Benchmark for C7H6N2O5 (Cc)

Volume: calculated: r2SCAN+rVV10 9.51 Å³/atom | expt.: 10.44 Å³/atom (diffraction)